Computed values

With r2SCAN, we obtain for monoclinic Rb₂Si₂Se₅ [No. 15] ((001)-plane biaxial strain: -1.2%) a lattice parameter along the a axis of 15.98 angstrom, a b lattice parameter of 15.87 angstrom, a lattice constant c of 9.496 angstrom, a mass density of 3.540 g/cc, a mean NN distance of 2.498 angstrom and a shortest Si nearest-neighbour distance of 2.176 angstrom.

Calculations on C6H22N2O6P2 [P21/c] with r²SCAN+D3(BJ) yield a lattice parameter along the a axis of 4.891 angstrom, a b lattice parameter of 8.748 angstrom, a lattice constant c of 14.93 angstrom, a mass density of 1.519 g/cc, a mean NN distance of 1.148 angstrom and a ∠(a, c) of the conventional cell of 106.5 °.

Calculations on tetragonal Na₃GaI₄ [No. 139] (under uniaxial strain of -1.5% in the [110] direction) with HSE06 yield a lattice parameter along the a axis of 6.510 angstrom, a lattice constant c of 13.08 angstrom, a mass density of 3.871 g/cc, a mean NN distance of 3.241 angstrom, a shortest Na nearest-neighbour distance of 3.216 angstrom and a largest Na–ligand distance in the first coordination shell of 3.271 angstrom.

With r2SCAN, we obtain for WRuIr2O8 [Cmm2] a lattice parameter along the a axis of 6.451 angstrom, a b lattice parameter of 6.559 angstrom, a lattice constant c of 6.203 angstrom, a mass density of 10.09 g/cc, a mean NN distance of 1.952 angstrom and a shortest Ru nearest-neighbour distance of 1.964 angstrom.

In the lab, H4FeO2Cl2 (C2/m) shows a = 7.352, b = 8.561, c = 3.637 Å (298 K, X-ray powder diffraction, on the paper's own axes) and a density of 2.36 g/cm³ (monoclinic). With r2SCAN, we obtain for rokühnite (H₄FeO₂Cl₂) a lattice parameter along the a axis of 7.189 angstrom, a lattice constant c of 3.584 angstrom, a mass density of 2.449 g/cc, a mean NN distance of 1.376 angstrom, a ∠(a, c) of the conventional cell of 97.38 ° and a shortest Fe nearest-neighbour distance of 2.071 angstrom.

With r2SCAN, we obtain for tetragonal TaMo₈ [No. 139] (at 1.5 gigapascals) a lattice parameter along the a axis of 9.488 angstrom, a lattice constant c of 3.165 angstrom, a mass density of 11.05 g/cc, a mean NN distance of 2.716 angstrom, a shortest Mo nearest-neighbour distance of 2.690 angstrom and a largest Mo–ligand distance in the first coordination shell of 2.765 angstrom.

Calculations on monoclinic WHf₂Se₃Te₃ [No. 8] (at 4 gigapascals) with r²SCAN+rVV10 yield a lattice parameter along the a axis of 18.82 angstrom, a b lattice parameter of 3.613 angstrom, a lattice constant c of 6.255 angstrom, a mass density of 9.065 g/cc, a mean NN distance of 2.648 angstrom and an average distance from the Hf site to its 6 nearest neighbors of 2.710 angstrom.

Calculations on trigonal WMo₂S₂Se₄ [No. 156] with r²SCAN+D3(BJ) yield a lattice parameter along the a axis of 3.252 angstrom, a lattice constant c of 19.80 angstrom, a mass density of 6.918 g/cc and a mean NN distance of 2.486 angstrom.

Calculations on tetragonal Fe₅Co₃ [No. 139] with r2SCAN yield a lattice parameter along the a axis of 4.005 angstrom, a lattice constant c of 11.36 angstrom, a mass density of 8.310 g/cc and a mean NN distance of 2.452 angstrom.

Calculations on orthorhombic Mn₃Co₂Ni₇ [No. 47] (at 4 gigapascals) with PBEsol yield a lattice parameter along the a axis of 3.443 angstrom, a b lattice parameter of 3.481 angstrom, a lattice constant c of 10.45 angstrom, a mass density of 9.194 g/cc, a mean NN distance of 2.442 angstrom and a shortest Mn nearest-neighbour distance of 2.433 angstrom.

With r2SCAN, we obtain for orthorhombic La₄Ir₃Cu [No. 25] a lattice parameter along the a axis of 4.015 angstrom, a b lattice parameter of 4.361 angstrom, a lattice constant c of 11.06 angstrom, a mass density of 10.25 g/cc and a mean NN distance of 2.874 angstrom.

Calculations on tetragonal Al₃B₂Sb₅ [No. 119] ((001)-plane biaxial strain: -4.5%) with HSE06 yield a lattice parameter along the a axis of 3.877 angstrom, a lattice constant c of 30.60 angstrom, a mass density of 5.138 g/cc, a mean NN distance of 2.445 angstrom, a shortest B nearest-neighbour distance of 2.314 angstrom and a largest B–ligand distance in the first coordination shell of 2.320 angstrom.